First-principles data

compound; symmetry; case; method; remark; result; experimental value
half-Heusler SnPtZr; -; +3% axial strain in the [001] direction; BEEF-vdW; -; lowest q = 0 optical phonon frequency ν_opt (minus sign if imaginary) 150.1 cm^-1; -
VW3; Fm-3m; -; mBEEF; -; calculated E_gap 0.00 eV; -
GaIn3B2Sb6; P3m1; -; PET-OMat-S+D3(BJ) (machine-learned potential); -; E_form 0.31 eV per atom; -
PtIrW2; Cmmm; -; PBEsol; -; E_form -0.25 eV per atom; -
AlIn3As2Sb2; Cmm2; +0.5% axial strain in the [010] direction; HSE06; -; lowest q = 0 optical phonon frequency ν_opt (minus sign if imaginary) 47.82 cm^-1; -
SiGe4C; P3m1; +1.5% axial strain in the [1-100] direction; GFN1-xTB (tight binding); -; V/N 20.4 Å^3/atom; -
Al2GaZn2; P2/m; -; r2SCAN+rVV10; -; density of states within about 0.2 eV of the Fermi energy 0.309 states/eV per atom; -
8H-SiC; P63mc; at 2.5 GPa; GFN1-xTB (tight binding); -; calculated E_gap 2.15 eV; SiC (8H, P63mc) at ambient pressure: band gap 2.86 eV (indirect, exciton gap)
Cu2SnSeTe2; Cmc21; -; LDA; -; density of states within about 0.4 eV of the Fermi energy 0.336 states/eV per atom; -
SnSc2PbO6; R3; -; PBEsol; -; calculated direct gap Eg,dir 2.308 eV; -
NbCa5O6; C2/m; -1.2% axial strain in the [100] direction; HSE06; -; V/N 13.0 Å^3/atom; -
CuSrTeF; P4/nmm; -2.4% axial strain in the [100] direction; PBEsol; -; low-frequency dielectric constant 13.1; -
Ag2La2O5; C2/m; under 2 GPa; r2SCAN; -; lowest q = 0 optical phonon frequency ν_opt (minus sign if imaginary) 68.64 cm^-1; -
ordered Pd2Ge0.5Si0.5; P4mm; -; vdW-DF3-opt2; -; density of states within about 0.2 eV of the Fermi energy 0.184 states/eV per atom; -
ordered Cd0.25Hg0.75O; Pm; under biaxial strain of +1% in the (010) plane; r2SCAN+D3(BJ); -; "longest O–neighbour distance in the first coordination sphere 2.157 Å; εzz (z normal to the (010) plane) -1.187 %"; -
V2Nb; Fd-3m; -; r2SCAN; -; "unit-cell parameter a 7.126 Å; ρ 7.150 g/cm3; mean nearest-neighbour distance 2.664 Å; V–neighbour distance averaged over the 6 closest atoms 2.520 Å"; -
Hf4SnPbAs6; I-42m; -; LDA; -; density of states within about 0.4 eV of the Fermi energy 0.382 states/eV per atom; -
CuPS3; P4_2/mnm; under 8 GPa; r2SCAN; -; low-frequency dielectric constant 9.5; -
ZrHfCa2As4; P2/m; -; HISS; -; lowest q = 0 optical phonon frequency ν_opt (minus sign if imaginary) 76.70 cm^-1; -
manganese(II) oxide; P4_2/mmc; -; HSE06; not the ground state; calculated E_gap 0.00 eV; MnO (Fm-3m): band gap 3.6 eV
HfSn2SiO8; Imm2; -; GW (G0W0 from r2SCAN); -; calculated E_gap 4.20 eV; -
dizirconium silicide; I4/mcm; under biaxial strain of +1.6% in the (001) plane; HSE06; -; lowest q = 0 optical phonon frequency ν_opt (minus sign if imaginary) 147.5 cm^-1; -
Bi2Sc6SbS3; C2/m; -; PBEsol; -; V/N 20.9 Å^3/atom; -
ordered Si0.5Ge0.5O2; Cc; -; r2SCAN; without LO-TO splitting; highest-frequency Γ mode without LO–TO splitting 1119 cm^-1; -
YPdP; P63/mmc; +1% biaxial strain in the (0001) plane; r2SCAN; -; lowest q = 0 optical phonon frequency ν_opt (minus sign if imaginary) 58.72 cm^-1; -
MnMo3; Cmmm; -; HSE06; -; magnetic moment 0.92 μ_B/atom; -
Si5Sn; I-4m2; -; PBEsol; -; compression modulus 82 GPa; -
TiSiO4; Cmmm; at 15 GPa; PBEsol; -; calculated E_gap 1.08 eV; -
rhombohedral potassium niobate; -; -; HISS; -; calculated E_gap 4.37 eV; -
Al2Cu3Ir; Cmmm; -; r2SCAN; -; V/N 12.9 Å^3/atom; -
Fe3WSi2; P4/mmm; +0.75% axial strain in the [100] direction; HSE12; -; calculated E_gap 0.00 eV; -
B4P2AsSb; Pmm2; -; GFN1-xTB (tight binding); without LO-TO splitting; highest-frequency Γ mode without LO–TO splitting 743 cm^-1; -